First-principles data

crystal & space group & system & theory & remark & result & experimental value \\
\hline
A15 Mo₃Ge & Pm3̄n, No. 223 & - & LDA & doubtful & density of states within about 0.2 eV of the Fermi energy 0.424 states/eV per atom & - \\
zincite (ZnO) & - & at 8 GPa & PBEsol on HSE06 bands with spin–orbit coupling & - & electron mobility averaged over all directions at 300 K 257.4 cm² V⁻¹ s⁻¹; 300 K electron mobility parallel to the basal plane 280.4 cm² V⁻¹ s⁻¹; μn (∥ c, T = 300 K) 211.3 cm² V⁻¹ s⁻¹ & ZnO (hexagonal, P63mc): electron mobility = 150 cm²/(V s) (single crystal, 9.3e+16 carriers per cm³, in the basal plane, Hall mobility, hydrothermal, n-type); ZnO (wurtzite, P63mc) at ambient pressure: electron mobility = 200 cm²/(V s) (bulk), electron mobility = 170 cm²/(V s) (single crystal, along c, 300 K, Hall mobility) \\
zincblende GaP & F4̄3m, No. 216 & - & GW (G₀W₀@PBE) & - & theoretical Eg^dir 2.798 eV & smallest direct gap = 2.76 eV (E0 transition) \\
hexagonal VB₂ & - & +6.75% shear strain between [0001] and [11-20] & PBEsol & - & theoretical electronic band gap 0.00 eV & unstrained VB2 (P6/mmm): band gap = 0 eV (a metal, no gap) \\
NaCl-type ScS & - & +3% biaxial strain in the (111) plane, other dimensions held & r²SCAN & without LO-TO splitting & highest optical phonon frequency at Γ 281 1/cm & - \\
InAl3N4 & P3m1 & - & PET-MAD-S 1.6 (machine-learned potential) & - & isotropic average of the lattice thermal conductivity tensor at 300 K 96.72 W/mK; lattice thermal conductivity perpendicular to the c axis at 300 K 124.0 W/mK; lattice thermal conductivity in the c direction at 300 K 42.09 W/mK; average κL at 300 K (isotopically pure) 97.29 W/mK & - \\
Mo₃Nb & P4/mmm, No. 123 & - & PBEsol & - & bulk modulus B 257 GPa & - \\
Al₃S₂ & R32, No. 155 & - & LDA & without LO-TO splitting & highest optical phonon frequency at Γ 347 1/cm & - \\
Ti₃HfN₄ & Pm3̄m, No. 221 & - & PET-OMAD-S (machine-learned potential) & - & aggregate shear-wave velocity VS 4.415 km s⁻¹; Debye temperature from elastic constants 678.8 K & - \\
Li8ICl7 & Fm-3m & - & PBE & doubtful: it includes the strain energy of another functional's geometry & E_form -1.78 eV per atom & - \\
cubic perovskite Rh₃YB & - & - & PBEsol & - & crystallographic density Dx 9.491 g/cm^3; ⟨dNN⟩ 2.247 Å; cell length a 4.150 Å; mean Y-site bond distance (CN = 12) 2.934 Å & a = 4.163 Å (polycrystal, powder X-ray diffraction) \\
AlBP₂ & P4̄m2, No. 115 & - & PET-OMAD-S (machine-learned potential) & - & bulk modulus B 111 GPa & - \\
rutile ZnF2 & P42/mnm & - & HSE06 & - & theoretical Eg^dir 6.072 eV & band gap = 7.0 eV \\
rocksalt ScN & - & - & PBE & - & density of states within about 0.2 eV of the Fermi energy 0.020 states/eV per atom; polycrystalline shear modulus in the Voigt-Reuss-Hill approximation 159.2 GPa; Hill-averaged Young's modulus 378.4 GPa; C11 398.1 GPa; C12 104.8 GPa; C44 168.1 GPa & - \\
YKO₂ & R3̄m, No. 166 & - & PET-OMAD-S (machine-learned potential) & - & C44 33.38 GPa; Voigt-Reuss-Hill Poisson ratio ν_VRH 0.243; polycrystalline P-wave velocity 6.013 km s⁻¹; aggregate shear-wave velocity VS 3.502 km s⁻¹; Debye temperature from elastic constants 461.9 K & - \\
NiAs-type ScTe & - & - & PBEsol & - & lowest zone-center optical phonon frequency (negative if imaginary) 120.1 1/cm; basal-plane resistivity due to electron-phonon scattering at 300 K 57.46 μΩ cm; phonon resistivity ρph parallel to c at T = 300 K 36.05 μΩ cm; electron-phonon coupling constant λ 0.378; electronic mean free path ℓ at 300 K 4.035 nm & - \\
AlNaSi & P4/nmm, No. 129 & - & WC & - & density of states within about 0.2 eV of the Fermi energy 0.142 states/eV per atom & - \\
ZnNa₂ & I4/mcm, No. 140 & - & PBEsol & doubtful & basal-plane resistivity due to electron-phonon scattering at 300 K 16.40 μΩ cm; phonon resistivity ρph parallel to c at T = 300 K 4.537 μΩ cm; electron-phonon coupling constant λ 0.310; electronic mean free path ℓ at 300 K 16.85 nm & - \\
rock-salt BaS & Fm-3m & -2% biaxial strain in the (001) plane & HSE06@PBE & - & theoretical Eg^dir 3.018 eV & unstrained BaS (NaCl type, Fm-3m): smallest direct gap = 3.94 eV (single crystal, 2 K, direct gap at X point) \\
AlGaBAs₃ & P3m1, No. 156 & +2% biaxial strain in the (11-20) plane & PET-OMat-S (machine-learned potential) & - & volume 21.0 Å³/atom & - \\
LiNa₇O₄ & P4̄3m, No. 215 & - & PBE & - & maximum zone-centre vibrational frequency of the computational cell 372.4 1/cm & - \\
NbTiHfN₃ & I4mm, No. 107 & - & MACE-MPA-0 (machine-learned potential) & - & lowest zone-center optical phonon frequency (negative if imaginary) 92.51 1/cm & - \\
AuLaGe & P6₃mc, No. 186 & +1.6% uniaxial strain along [0001] & PBE & - & theoretical electronic band gap 0.00 eV & - \\
TaP & P63/mmc & - & PBE & - & density of states within about 0.2 eV of the Fermi energy 0.361 states/eV per atom & - \\